Calculated properties

| crystal | space group | case | observed | theory | calculated energy band gap [eV] |
|---|---|---|---|---|---|
| Mo2Ru3 | R-3m | -2% biaxial strain in the (10-10) plane | - | PBE | 0.00 |
| plumbous chloride (PbCl2) | Fm-3m | -3% uniaxial strain along [110] | PbCl2 (Pnma): band gap 4.86 eV (probably a direct gap, at an unstated temperature, from optical spectra, on microcrystals embedded in NaCl) | HSE06 | 4.32 |
| tungsten(IV) sulfide (WS2) | - | 2D sheet, +1% uniaxial strain along a shortest lattice vector | - | WC | 1.68 |
| InGaAl2O6 | R3 | - | - | HSE06@PBE | 4.93 |
| LaPbAlTiO6 | P42/mmc | - | - | mBJ | 2.58 |
| RbBe2BO3F2 | R32 | -1% uniaxial strain along [0001] | unstrained RbBe2BO3F2 (R32): optical gap 7.75 eV (UV absorption edge) | HSE06@PBE | 7.96 |
| SnReTe4 | P-6m2 | - | - | rev-vdW-DF2 | 0.00 |
| O3-lithium cobalt dioxide | - | +1% biaxial strain in the (0001) plane | - | HSE06 | 4.04 |